Crystal  Space group  Case  Method  Remark  Result  expt.
tetragonal MgLaLuO₄  I4mm, #107  -  PBE  -  atomic volume 12.9 A^3/atom  -
NbMoN2  P3m1  -  PET-OMat-S (machine-learned potential)  -  E_form -0.70 eV per atom  -
trigonal WMo₂ReS₈  P3m1, #156  -  revTPSS  -  density of states within about 0.4 eV of the Fermi energy 0.246 states/eV per atom; electron spin polarization in an energy window around E_F 15.36 %; largest local spin magnetic moment μ_spin 0.350 μB  -
defect chalcopyrite zinc indium selenide  -  ε_biax = +1.5% in the (001) plane  r2SCAN  -  minimum optical phonon frequency ω_min at the Γ point (imaginary modes negative) 68.16 1/cm; relative permittivity ε_r (electronic contribution, averaged over directions) 6.695; n_avg (long-wavelength limit, mean over directions) 2.588  ZnIn2Se4 (I-4): electronic permittivity = 6.84 (film, nanostructure, transmittance and reflectance)
rhombohedral Al₄Hf₃C₆  R3̄m, #166  -  PBE  -  density of states within about 0.4 eV of the Fermi energy 0.139 states/eV per atom  -
wurtzite aluminum antimonide  -  ε_biax = -2.25% in the (101̄0) plane  PBEsol  -  minimum optical phonon frequency ω_min at the Γ point (imaginary modes negative) 36.54 1/cm  -
monoclinic LiVP₃O₁₀H  C2, #5  -  HSEsol  doubtful: the step to a band edge, which was taken from another method's bands, may not hold here  calculated band gap E_g 3.00 eV  -
hexagonal AlCu  P6̄m2, #187  -  EAM (force field)  without LO-TO splitting  highest optical phonon frequency at Γ 305 1/cm  -
Rb3CrF6  I4/mmm  -  MACE-MPA-0 (machine-learned potential)  without LO-TO splitting  highest optical phonon frequency at Γ 489 1/cm  -
SnGeSe₄  -  freestanding sheet  r2SCAN  -  EA 5.65 eV  -
rhombohedral Li₄CuInSn₂  R3̄m, #166  -  PET-MAD-S 1.6 (machine-learned potential)  -  elastic tensor component C11 91.85 GPa; elastic tensor component C12 23.25 GPa; elastic tensor component C13 6.95 GPa; elastic tensor component C33 110.4 GPa; elastic tensor component C44 7.31 GPa  -
hexagonal NbW₃Se₈  P6̄m2, #187  -  rVV10  -  atomic volume 21.7 A^3/atom  -
trigonal Ba₂TiNbS₆  P3̄m1, #164  uniaxial [11̄00] strain of -0.8%  PBEsol  -  ΔE vs. the undeformed cell 0.411 meV atom⁻¹; σ (uniaxial, tension positive) -0.635 GPa  -
hexagonal Au₂In  P6₃/mmc, #194  -  PBEsol  -  atomic volume 18.6 A^3/atom  -
anatase TiO2  I41/amd  -1.2% biaxial strain in the (001) plane  PBEsol  -  CBM effective mass 0.57 m0  unstrained TiO2 (anatase, I41/amd): electron mass = 1 m_e (single crystal)
ferroelectric lithium niobate  -  uniaxial [11̄00] strain of +0.5%  PET-MAD-S 1.6 (machine-learned potential)  -  atomic volume 10.6 A^3/atom  unstrained LiNbO3 (R3c): volume = 10.62 Å³/atom (293 K, diffraction)
HfNbS₄  -  freestanding sheet, biaxial in-plane strain ε = -1%  WC  -  density of states within about 0.2 eV of the Fermi energy 0.371 states/eV per atom  -
monoclinic AlIn₂Ga₃N₆  Cm, #8  uniaxial [100] strain of +0.5%  PBE  -  lattice parameter a 5.782 Å; lattice parameter b 9.953 Å; cell length c 5.401 Å; crystal density 5.875 g/cm³; mean nearest-neighbor separation 1.969 Å; shortest Ga–neighbor distance in the first coordination shell 1.931 Å  -
ScBaPI2  P-6m2  at 6 GPa  rVV10  -  calculated minimum direct band gap 0.454 eV  -
monoclinic Co₄SiGe₃  Pm, #6  -  PBEsol  -  E_form -0.36 eV per atom  -
B33 ZrNi  -  -  r2SCAN  -  lattice parameter a 3.270 Å; lattice parameter b 10.00 Å; cell length c 4.044 Å; crystal density 7.528 g/cm³; mean nearest-neighbor separation 2.638 Å; shortest Ni–neighbor distance in the first coordination shell 2.618 Å  a = 3.262, b = 9.972, c = 4.103 Å (orthorhombic Cmcm, 300 K, powder XRD, on the paper's own axes)
orthorhombic Ti₃Pt₃Ge₂Si  C222, #21  -  PBEsol  doubtful: it includes the strain energy of another functional's geometry  energy relative to the I4̄m2 ordering -0.713 meV atom⁻¹  -
trigonal Ag₂ZnTiO₄  P3̄m1, #164  -  MACE-MPA-0 (machine-learned potential)  -  minimum optical phonon frequency ω_min at the Γ point (imaginary modes negative) 40.82 1/cm  -
orthorhombic TiRh₂CuAl₈  Cmmm, #65  uniaxial [001] strain of +3%  PBE  -  density of states within about 0.4 eV of the Fermi energy 0.390 states/eV per atom; ΔE vs. the undeformed cell 8.697 meV atom⁻¹; σ (uniaxial, tension positive) 5.257 GPa  -
rutile iron(II) fluoride  P4₂/mnm, #136  uniaxial [001] strain of +1%  PBEsol  without LO-TO splitting  highest optical phonon frequency at Γ 487 1/cm  unstrained FeF2 (P42/mnm): highest zone-centre phonon = 494 cm⁻¹ (Raman)
rhombohedral InAl₃O₆  R3, #146  -  PBE  -  θ_D from elastic constants 724.1 K  -
rhombohedral InGa₂AlO₆  R3, #146  -  PBE+D3(BJ)  -  calculated band gap E_g 2.88 eV  -
trigonal Hg₄Se₃Te  P3m1, #156  -  SevenNet-0 (machine-learned potential)  -  minimum optical phonon frequency ω_min at the Γ point (imaginary modes negative) 15.26 1/cm  -
trigonal In₂GaPAs₂  P3m1, #156  uniaxial [0001] strain of +3%  r2SCAN  -  atomic volume 26.1 A^3/atom  -
cubic W₃Pt  Pm3̄m, #221  -  PBE  -  crystal density 19.53 g/cm³; mean nearest-neighbor separation 2.821 Å; lattice parameter a 3.989 Å; average of the 12 shortest interatomic distances from the W site 2.821 Å  -
tetragonal Li₆O₂ClBr  P4/mmm, #123  ε_biax = +2% in the (001) plane  TPSS  -  calculated minimum direct band gap 4.746 eV  -
orthorhombic Sn₃SiO₈  Cmmm, #65  -  WC  doubtful: it includes the strain energy of another functional's geometry  energy relative to the Immm ordering -16.17 meV atom⁻¹  -